Simulation summary

compound, space group, system, theory, remark, result, lab value
CsNdTe2, R-3m, -, DD-RSH-CAM, 4f levels left out, computed E_gap 2.26 eV, -
MgNiTe (110) surface, F-43m, -, "the study of a molecule's splitting in DFT (r²SCAN, on a path from the gas that only a learned potential relaxed)", on (110), dissociative adsorption barrier of gas-phase H2 (r2SCAN) 0 eV, -
LiMnN, P4/mmm, -, HSE06, -, computed E_gap 0.00 eV, -
MgSb6, P-31m, -, r²SCAN+rVV10, -, total magnetic moment per atom 0.00 μB per atom, -
InSnF7, P21, -, r²SCAN+rVV10, -, shear modulus of elasticity 38 GPa; Young's modulus 92 GPa, -
Fe3Pt (310) surface, Pm-3n, -, r²SCAN+rVV10, -, surface energy γ 2.61 J m⁻², -
ScNi3Cu2, R3m, "(01-15) surface, no spin", r2SCAN, -, surface energy γ 2.06 J m⁻², -
iridium monoboride (100) surface, Cmcm, slab: large, "learned potential, on a structure that it relaxed and DFT didn't", -, "MLIP adsorption energy of H (MLIP-relaxed structure, no DFT relaxation) -0.53 eV", -
Ta4PtZn2, I4/mmm, (107) surface, r2SCAN, -, surface energy γ 2.21 J m⁻², -
Sc2HfTiIr4, Immm, (110) surface, "PET-MAD, on structures that it relaxed and DFT didn't", "on the HfTiIr2 side of (110), C next to Hf, Ir, Sc and Ti, O to Hf, Ir and Ti", "dissociative adsorption energy of CO with fragments on neighboring sites, relaxed and evaluated with a machine-learned potential -3.04 eV", -
Ba2PaAs3, C2/m, -, r²SCAN+rVV10, -, shear modulus of elasticity 31 GPa; Young's modulus 78 GPa, -
ordered Cu3Sb0.5As0.5, I213, -, r2SCAN, -, ΔE_f 0.05 eV per atom, -
scandium digermanide, Fddd, -, r2SCAN, -, mean formation energy of a set of vacancies 1.07 eV, -
Zr2Ti2WC5, C2/m, -, r2SCAN, -, shear modulus of elasticity 196 GPa; Young's modulus 474 GPa, -
beta-lead dioxide, P42/mnm, -, "r²SCAN, for its lowest face", -, γ_s 0.81 J m⁻²; ionization potential of the surface 7.79 eV, -
(SF6)(F2), C2/c, -, r²SCAN+rVV10, -, total magnetic moment per atom 0.00 μB per atom, -
Na3LiPt4As4S8, P1, -, HSE06, -, computed E_gap 2.43 eV, -
K6BaTh6F30 (11-20) surface, R-3, -, r2SCAN, -, surface energy γ 0.44 J m⁻², -
SbO2(NO3), P21/c, -, G₀W₀@r²SCAN, -, computed E_g^G₀W₀ 4.80 eV, -
CsPt2Te3, P-3m1, -, r²SCAN+rVV10, -, total magnetic moment per atom 0.00 μB per atom, -
Sc6Pd7Al16, Fm-3m, -, r2SCAN, -, incompressibility 114 GPa, -
cobalt disulfide, Pnnm, -, r²SCAN+rVV10, -, mean atomic volume 14.3 A^3/atom, "CoS2 (Pa-3): volume = 14.16 Å³/atom (295 K, diffraction)"
Dy(CN2)F, Cmcm, -, HSE06, 4f levels left out, computed direct band gap 4.08 eV; computed SOC-corrected band gap 4.06 eV, -
Y2Th4SnSe12, C2/m, -, r²SCAN+rVV10, -, mean atomic volume 32.0 A^3/atom, -